Computed values

Crystal & Symmetry & System & Method & Remark & Result & measured \\
\hline
CHBr$_3$ & P6$_3$ & at 3 GPa & HSE06+D3 & - & lattice constant a 6.033 Å; unit cell dimension c 6.519 Å; crystallographic density D$_x$ 4.084 g/cc; mean nearest-neighbour distance 1.579 Å & - \\
PtRhCo8 & P4/m & - & r²SCAN & - & lattice constant a 5.736 Å; unit cell dimension c 3.579 Å; crystallographic density D$_x$ 10.85 g/cc; mean nearest-neighbour distance 2.497 Å; minimum first-shell coordination distance d$_{min}$ of Rh 2.549 Å; maximum distance from Rh to its first-shell neighbors 2.558 Å & - \\
Sc$_3$RuCoGa$_4$ & P-6 & ε$_{biax}$ = -2.4% in the (0001) plane & r²SCAN & - & lattice constant a 7.055 Å; unit cell dimension c 3.349 Å; crystallographic density D$_x$ 6.601 g/cc; mean nearest-neighbour distance 2.584 Å; minimum first-shell coordination distance d$_{min}$ of Sc 2.630 Å; maximum distance from Sc to its first-shell neighbors 3.349 Å & - \\
Ti6O & P-31c & +2% biaxial strain in the (0001) plane & r²SCAN & - & lattice constant a 5.212 Å; unit cell dimension c 9.357 Å; crystallographic density D$_x$ 4.575 g/cc; mean nearest-neighbour distance 2.103 Å; minimum first-shell coordination distance d$_{min}$ of O 2.103 Å; maximum distance from O to its first-shell neighbors 2.103 Å & unstrained Ti6O (P-31c): a = 5.14, c = 9.48 Å (diffraction) \\
FeNiCu$_2$ & P4mm & - & PBEsol & - & lattice constant a 2.493 Å; unit cell dimension c 7.111 Å; crystallographic density D$_x$ 9.077 g/cc; mean nearest-neighbour distance 2.471 Å & - \\
LaNiO3 & R-3c & -1.2% uniaxial strain along [1-100] & r²SCAN & doubtful: the cells may differ in a second way, such as a distortion that only some of them made, so their differences needn't come from the stated change & lattice constant a 5.371 Å; unit cell dimension c 13.28 Å; crystallographic density D$_x$ 7.346 g/cc; mean nearest-neighbour distance 2.031 Å; minimum first-shell coordination distance d$_{min}$ of Ni 1.920 Å; maximum distance from Ni to its first-shell neighbors 1.927 Å & unstrained LaNiO3 (R-3c): a = 5.451, c = 13.138 Å (300 K, powder XRD); unstrained LaNiO3 (rhombohedral, R-3c): density 7.219 g/cm³ \\
Cu$_4$MnTe$_4$ & I-42m & - & r²SCAN & - & lattice constant a 5.923 Å; unit cell dimension c 12.00 Å; crystallographic density D$_x$ 6.467 g/cc; mean nearest-neighbour distance 2.572 Å & - \\
Sr$_2$Au$_6$In & Fm-3m & at 2 GPa & r²SCAN & - & lattice constant a 9.433 Å; crystallographic density D$_x$ 11.65 g/cc; mean nearest-neighbour distance 2.837 Å; minimum first-shell coordination distance d$_{min}$ of Au 2.691 Å; maximum distance from Au to its first-shell neighbors 2.865 Å; relative volume change -2.575 % & - \\
MgLuPd$_4$In$_2$ & R-3m & +0.75% uniaxial strain parallel to [0001] & r²SCAN & - & lattice constant a 4.639 Å; unit cell dimension c 22.78 Å; crystallographic density D$_x$ 10.03 g/cc; mean nearest-neighbour distance 2.792 Å; minimum first-shell coordination distance d$_{min}$ of Pd 2.776 Å; maximum distance from Pd to its first-shell neighbors 3.367 Å & - \\
monoclinic gallium sesquisulfide & Cc & ε$_{biax}$ = +3.6% in the (001) plane & HSE06 & - & lattice constant a 11.68 Å; b 6.701 Å; unit cell dimension c 7.051 Å; crystallographic density D$_x$ 3.346 g/cc; mean nearest-neighbour distance 2.250 Å; minimum first-shell coordination distance d$_{min}$ of Ga 2.211 Å & Ga2S3 (monoclinic ordered metal-deficient zinc blende, Cc): a = 11.117 Å (Cc setting, powder XRD, on the paper's own axes); unstrained Ga2S3 (Cc): density 3.65 g/cm³ (298 K) \\
PbCdSn$_2$Se$_4$ & Fmmm & - & PBEsol & - & lattice constant a 8.390 Å; b 8.422 Å; unit cell dimension c 11.71 Å; crystallographic density D$_x$ 7.005 g/cc; mean nearest-neighbour distance 2.876 Å & - \\
Au3Mg4 & I4/mmm & - & r²SCAN & - & lattice constant a 3.535 Å; unit cell dimension c 20.72 Å; crystallographic density D$_x$ 8.828 g/cc; mean nearest-neighbour distance 2.778 Å; minimum first-shell coordination distance d$_{min}$ of Au 2.716 Å; maximum distance from Au to its first-shell neighbors 3.535 Å & - \\
elemental nitrogen (N) & P6$_3$/mmc & at 0.5 GPa & HSE06+D3 & - & lattice constant a 3.542 Å; crystallographic density D$_x$ 1.179 g/cc; mean nearest-neighbour distance 1.102 Å; minimum first-shell coordination distance d$_{min}$ of N 1.102 Å; maximum distance from N to its first-shell neighbors 1.102 Å & N2 (hexagonal, P63/mmc) at ambient pressure: a = 4.03, c = 6.59 Å (39 K); N2 (β, hexagonal, P63/mmc) at ambient pressure: density 0.995 g/cm³ (X-ray) \\
zirconium monotelluride (ZrTe) & P-6m2 & +2.4% uniaxial strain parallel to [11-20] & r²SCAN & - & lattice constant a 3.812 Å; unit cell dimension c 3.840 Å; crystallographic density D$_x$ 7.409 g/cc; mean nearest-neighbour distance 2.924 Å; minimum first-shell coordination distance d$_{min}$ of Zr 2.924 Å; maximum distance from Zr to its first-shell neighbors 2.938 Å & unstrained ZrTe (P-6m2): a = 3.76, c = 3.86 Å (diffraction) \\
Sr2LaRuO6 & P-1, no. 2 & - & PBEsol & - & lattice constant a 5.755 Å; b 5.846 Å; unit cell dimension c 5.953 Å; crystallographic density D$_x$ 5.859 g/cc; mean nearest-neighbour distance 2.109 Å & - \\
HfZrSn$_2$S$_8$ & C2/m & ε$_{biax}$ = +1.2% in the (001) plane & r²SCAN & - & lattice constant a 12.96 Å; b 7.432 Å; unit cell dimension c 7.344 Å; crystallographic density D$_x$ 4.378 g/cc; mean nearest-neighbour distance 2.559 Å; minimum first-shell coordination distance d$_{min}$ of Sn 2.566 Å & - \\